Ga4AlAs5 (R3m) by r²SCAN+rVV10 -> modulus of elasticity in shear 47 GPa, Young's modulus (Y) 117 GPa
triclinic Ga₄Ba₃O₉ (P1̄, #2) by r2SCAN meta-GGA -> modulus of elasticity in shear 27 GPa, Young's modulus (Y) 72 GPa
tetragonal HfSiO₄ (I4₁/amd, #141) by r2SCAN meta-GGA -> modulus of elasticity in shear 114 GPa, Young's modulus (Y) 296 GPa [experimental value: Young's modulus 297 GPa (powder, nanoindentation)]
orthorhombic MnLaSi₂ (Cmcm, #63) by r2SCAN meta-GGA -> modulus of elasticity in shear 62 GPa, Young's modulus (Y) 150 GPa
hexagonal ZrO by r2SCAN meta-GGA -> modulus of elasticity in shear 127 GPa, Young's modulus (Y) 316 GPa
orthorhombic Sc₆SiS₄ (Cmcm, #63) by r2SCAN meta-GGA -> modulus of elasticity in shear 48 GPa, Young's modulus (Y) 123 GPa
orthorhombic WTa (Cmmm, #65) by r2SCAN meta-GGA -> modulus of elasticity in shear 77 GPa, Young's modulus (Y) 210 GPa
tetragonal Al₄Nb₂Zr (I4/mmm, #139) by r2SCAN meta-GGA -> modulus of elasticity in shear 94 GPa, Young's modulus (Y) 230 GPa
zinc-blende CdS (F4̄3m, #216) by r²SCAN+rVV10 -> modulus of elasticity in shear 16 GPa, Young's modulus (Y) 44 GPa [experimental value: CdS (P63mc): Young's modulus 45 GPa; CdS (hexagonal, P63mc): shear modulus 15 GPa (293 K, polycrystal average from single-crystal data)]
EuTi2Sb2O (P4/mmm) by r2SCAN meta-GGA -> modulus of elasticity in shear 21 GPa, Young's modulus (Y) 58 GPa
monoclinic TiSi₂O₆ (C2/c, #15) by r2SCAN meta-GGA -> modulus of elasticity in shear 72 GPa, Young's modulus (Y) 178 GPa
rhombohedral Ni₄CaO₈ (R3̄m, #166) by r²SCAN+U -> modulus of elasticity in shear 59 GPa, Young's modulus (Y) 150 GPa
L21 GaHfNi₂ by r2SCAN meta-GGA -> modulus of elasticity in shear 38 GPa, Young's modulus (Y) 107 GPa
hexagonal HfSc (P6̄m2, #187) by r2SCAN meta-GGA -> modulus of elasticity in shear 51 GPa, Young's modulus (Y) 127 GPa
β-MoGe₂ (I4/mmm, #139) by r2SCAN meta-GGA -> modulus of elasticity in shear 151 GPa, Young's modulus (Y) 353 GPa
orthorhombic Nb₂LiO₅ (Cmcm, #63) by r2SCAN meta-GGA -> modulus of elasticity in shear 50 GPa, Young's modulus (Y) 134 GPa
orthorhombic GaNbTi₂ (Cmcm, #63) by r2SCAN meta-GGA -> modulus of elasticity in shear 64 GPa, Young's modulus (Y) 166 GPa
Heusler ScCu2In (Fm-3m) by r2SCAN meta-GGA -> modulus of elasticity in shear 52 GPa, Young's modulus (Y) 135 GPa
Cu3Sn (P63/mmc) by r2SCAN meta-GGA -> modulus of elasticity in shear 45 GPa, Young's modulus (Y) 119 GPa [experimental value: Cu3Sn (Pmmn): shear modulus 41.69 GPa (293 K, from Young's modulus and Poisson's ratio measured in compression); Cu3Sn (phase not stated): Young's modulus 133 GPa (296 K)]
monoclinic Sc₅UC₅ (C2/m, #12) by r2SCAN meta-GGA -> modulus of elasticity in shear 94 GPa, Young's modulus (Y) 233 GPa
Ta4GaC3 (P63/mmc) by r2SCAN meta-GGA -> modulus of elasticity in shear 158 GPa, Young's modulus (Y) 392 GPa
orthorhombic ZnCoZr (Cmcm, #63) by r2SCAN meta-GGA -> modulus of elasticity in shear 66 GPa, Young's modulus (Y) 170 GPa
monoclinic AlK₃O₃ (C2/m, #12) by r2SCAN meta-GGA -> modulus of elasticity in shear 17 GPa, Young's modulus (Y) 46 GPa
tetragonal Mg₄Te₃Se (P4̄m2, #115) by r²SCAN+rVV10 -> modulus of elasticity in shear 14 GPa, Young's modulus (Y) 37 GPa
cubic MgSr₃O (Pm3̄m, #221) by r2SCAN meta-GGA -> modulus of elasticity in shear 19 GPa, Young's modulus (Y) 47 GPa
tetragonal CuBa₂O₂Se (P4/mmm, #123) by r2SCAN meta-GGA -> modulus of elasticity in shear 40 GPa, Young's modulus (Y) 101 GPa
cubic InHfCu₂ (Fm3̄m, #225) by r2SCAN meta-GGA -> modulus of elasticity in shear 57 GPa, Young's modulus (Y) 150 GPa
tetragonal AlPa₃ (I4/mmm, #139) by r2SCAN meta-GGA -> modulus of elasticity in shear 56 GPa, Young's modulus (Y) 142 GPa